Simulation summary

Y substituting for Hf in HfNbC2 (Pmmm) (under +0.8% of biaxial strain in the (100) plane ({110} on the underlying cubic axes), 1 in 8) was studied in DFT-PBE, where its a equals 3.236 Å, its unit cell dimension b equals 3.253 Å, its cell length c equals 4.589 Å, its doped-site bond distance d_avg, averaged over the 6 nearest neighbours equals 2.356 Å and its relative change in volume per atom equals 0.743 %.
Si substituting for Zr in ordered Hf0.5Zr0.5O2 (P-4m2) (1 in 4) was studied in DFT-PBE, where its a equals 3.600 Å, its cell length c equals 5.111 Å, its doped-site bond distance d_avg, averaged over the 4 nearest neighbours equals 1.704 Å and its relative change in volume per atom equals -3.396 %.
TiW (P2_1/m) was studied in DFT-PBE, where its a equals 2.774 Å, its unit cell dimension b equals 4.507 Å, its cell length c equals 5.295 Å, its volumetric mass density equals 11.83 g/cm3, its average nearest-neighbor distance ⟨dNN⟩ equals 2.725 Å and its β angle of the conventional unit cell equals 100.7 °.
Within PBE+D3(BJ), Al substituting for In (site 4 of 4) in In4Se3S (P3m1) (1 in 16) is found to have an a of 3.977 Å, a cell length c of 16.47 Å, a doped-site bond distance d_avg, averaged over the 4 nearest neighbours of 2.425 Å and a relative change in volume per atom of -1.151 %.
Within DFT (LDA), As substituting for P (site 4 of 5) in TaWMo3P5 (P3m1) (1 in 20) is found to have an a of 3.209 Å, a cell length c of 15.99 Å, a doped-site bond distance d_avg, averaged over the 6 nearest neighbours of 2.520 Å and a relative change in volume per atom of 0.555 %.
A sheet of ordered InSe0.5S0.5 was studied in DFT-PBE, where its a equals 4.003 Å and its thickness d from the bottommost to the topmost atom equals 5.273 Å.
ordered Zr0.5Ti0.5O2 (Pmn2_1) was studied in DFT-PBEsol, where its a equals 3.896 Å, its unit cell dimension b equals 6.241 Å, its cell length c equals 9.275 Å, its volumetric mass density equals 2.991 g/cm3, its average nearest-neighbor distance ⟨dNN⟩ equals 1.885 Å and its closest atom–atom distance equals 1.792 Å. Experiment gives Zr0.5Ti0.5O2 (orthorhombic, Pbcn) a density of 5.15 g/cm³ (theoretical density from unit cell).
Within DFT-PBE, Bi substituting for Te (site 1 of 4) in Pt3Se2Te4 (Cm) (4.17% Bi) is found to have an a of 12.71 Å, a unit cell dimension b of 4.003 Å, a cell length c of 8.790 Å, a doped-site bond distance d_avg, averaged over the 3 nearest neighbours of 2.784 Å and a relative change in volume per atom of 0.102 %.
Within DFT-PBEsol, LaOs4As12 (Im-3) is found to have an a of 8.542 Å. As measured, it has a = 8.544 Å.
Within DFT-PBE, TiPtSiGe (Pmc2_1) is found to have an a of 3.322 Å, a unit cell dimension b of 6.560 Å, a cell length c of 5.985 Å, a volumetric mass density of 8.750 g/cm3, an average nearest-neighbor distance ⟨dNN⟩ of 2.523 Å and a closest atom–atom distance of 2.443 Å.
Within DFT-PBEsol, Hf3Ti3NiAl2 (Amm2) is found to have an a of 3.168 Å, a unit cell dimension b of 13.14 Å, a cell length c of 7.572 Å, a volumetric mass density of 8.344 g/cm3, an average nearest-neighbor distance ⟨dNN⟩ of 2.658 Å and a mean separation ⟨d⟩ between hafnium and its 2 closest neighbors of 2.650 Å.
Within r2SCAN+rVV10, Sb substituting for S in PdSeS (P2_1/c) (1 in 8) is found to have an a of 5.739 Å, a unit cell dimension b of 5.829 Å, a cell length c of 7.190 Å, a doped-site bond distance d_avg, averaged over the 3 nearest neighbours of 2.538 Å and a relative change in volume per atom of -2.435 %.
I substituting for Te in Zn3SeTe2 (I-4m2) (1 in 10) was studied in DFT-PBEsol, where its a equals 4.217 Å, its cell length c equals 17.84 Å, its doped-site bond distance d_avg, averaged over the 4 nearest neighbours equals 2.814 Å and its relative change in volume per atom equals 1.742 %.
ScBi2FeO6 (R3) was studied in DFT-PBE, where its a equals 5.712 Å and its cell length c equals 14.41 Å.
O substituting for C in ScTaC2 (R-3m) (1 in 14) was studied in DFT-PBE, where its a equals 3.202 Å, its cell length c equals 15.92 Å, its doped-site bond distance d_avg, averaged over the 6 nearest neighbours equals 2.335 Å and its relative change in volume per atom equals 0.080 %.
Within DFT-PBEsol, Cr substituting for Fe in LaFeSi (P4/nmm) (1 in 8) is found to have an a of 4.054 Å, a cell length c of 7.059 Å, a doped-site bond distance d_avg, averaged over the 4 nearest neighbours of 2.402 Å and a relative change in volume per atom of 0.786 %.
PtTe (R-3m) (under +1% of biaxial strain in the (0001) plane) was studied in DFT-PBEsol, where its a equals 4.002 Å and its cell length c equals 19.62 Å. In the lab, unstrained PtTe (R-3m) shows a = 3.963, c = 19.98 Å (diffraction).
Within DFT-r2SCAN, B substituting for Si in ordered Ge0.5Si0.5O2 (Cmmm) (1 in 8) is found to have an a of 6.069 Å, a unit cell dimension b of 6.139 Å, a cell length c of 2.768 Å, a doped-site bond distance d_avg, averaged over the 6 nearest neighbours of 1.965 Å and a relative change in volume per atom of 0.781 %.
chalcopyrite CuInSe2 (under +1.5% of biaxial strain in the (001) plane) was studied in DFT-PBEsol, where its a equals 5.849 Å and its cell length c equals 11.37 Å. As measured, unstrained CuInSe2 (I-42d) has a = 5.78, c = 11.62 Å.
Pb substituting for Ga in ordered Sc0.25Ga0.5Al0.25N (P-42m) (1 in 8) was studied in DFT-PBEsol, where its a equals 4.633 Å, its cell length c equals 4.566 Å, its doped-site bond distance d_avg, averaged over the 4 nearest neighbours equals 2.293 Å and its relative change in volume per atom equals 3.489 %.
MnP-type PdGe (Pnma) was studied in DFT-PBE, where its a equals 5.834 Å, its unit cell dimension b equals 3.586 Å, its cell length c equals 6.329 Å, its volumetric mass density equals 8.982 g/cm3, its average nearest-neighbor distance ⟨dNN⟩ equals 2.517 Å and its closest atom–atom distance equals 2.517 Å. Measurements on it find a = 5.782, b = 3.481, c = 6.259 Å (on the paper's own axes).
BaSeO4 (Pnma) was studied in DFT-PBE, where its a equals 9.161 Å, its unit cell dimension b equals 5.815 Å, its cell length c equals 7.496 Å, its volumetric mass density equals 4.662 g/cm3, its average nearest-neighbor distance ⟨dNN⟩ equals 1.842 Å and its closest atom–atom distance equals 1.656 Å. When it is measured, a = 9.034, b = 5.645, c = 7.364 Å (diffraction, on the paper's own axes).
Y2Tl5In (I4/mmm) was studied in DFT-PBE, where its a equals 6.764 Å and its cell length c equals 9.429 Å.
Within DFT-PBEsol, MnZn (Pm-3m) is found to have an a of 2.939 Å, a volumetric mass density of 7.868 g/cm3, an average nearest-neighbor distance ⟨dNN⟩ of 2.545 Å and a closest atom–atom distance of 2.545 Å. As measured, it has a = 3.07 Å (diffraction).
Within DFT-r2SCAN, Al substituting for Ge in Ti3VSi2Ge2 (Pmmm) (1 in 8) is found to have an a of 3.594 Å, a unit cell dimension b of 4.369 Å, a cell length c of 7.520 Å, a doped-site bond distance d_avg, averaged over the 12 nearest neighbours of 2.735 Å and a relative change in volume per atom of -0.357 %.
Te substituting for I in ordered Rb0.75Cs0.25Cl0.75I0.25 (Pm-3m) (1 in 4) was studied in DFT-PBE, where its a equals 7.045 Å, its doped-site bond distance d_avg, averaged over the 6 nearest neighbours equals 3.539 Å and its relative change in volume per atom equals 0.188 %.
In substituting for Si in ordered TiSi0.5Ge0.5 (Pmmm) (1 in 8) was studied in DFT-PBE, where its a equals 3.701 Å, its unit cell dimension b equals 3.823 Å, its cell length c equals 4.444 Å, its doped-site bond distance d_avg, averaged over the 12 nearest neighbours equals 2.889 Å and its relative change in volume per atom equals 1.752 %.
Within r2SCAN+rVV10, As substituting for S (site 3 of 3) in ordered MoS0.75Te1.25 (Cm) (16.7% As) is found to have an a of 27.78 Å, a unit cell dimension b of 3.417 Å, a cell length c of 5.905 Å, a doped-site bond distance d_avg, averaged over the 3 nearest neighbours of 2.538 Å and a relative change in volume per atom of -0.599 %.
NaSb (P2_1/c) was studied in DFT-r2SCAN, where its a equals 6.791 Å, its unit cell dimension b equals 6.336 Å and its cell length c equals 12.48 Å. In the lab, it shows a = 6.8, b = 6.34, c = 12.48 Å (experimental cell quoted from Crystal Structures 1, on the paper's own axes).
Within DFT-PBE, a substitutional Pd dopant in fcc Ni (1 in 27) is found to have an a of 3.538 Å, a doped-site bond distance d_avg, averaged over the 12 nearest neighbours of 2.540 Å and a relative change in volume per atom of 1.752 %.
ordered MoS0.5Se1.5 (P2/m) was studied in PBE+D3(BJ), where its a equals 5.612 Å, its unit cell dimension b equals 3.243 Å, its cell length c equals 12.58 Å, its volumetric mass density equals 6.687 g/cm3, its average nearest-neighbor distance ⟨dNN⟩ equals 2.461 Å and its β angle of the conventional unit cell equals 90.50 °.
Within DFT-PBEsol, cubic GaN is found to have an a of 4.496 Å, a volumetric mass density of 6.118 g/cm3, an average nearest-neighbor distance ⟨dNN⟩ of 1.947 Å and a mean separation ⟨d⟩ between gallium and its 4 closest neighbors of 1.947 Å. Experiment gives it a = 4.52 Å (β) and a density of 6.08 g/cm³ (zincblende).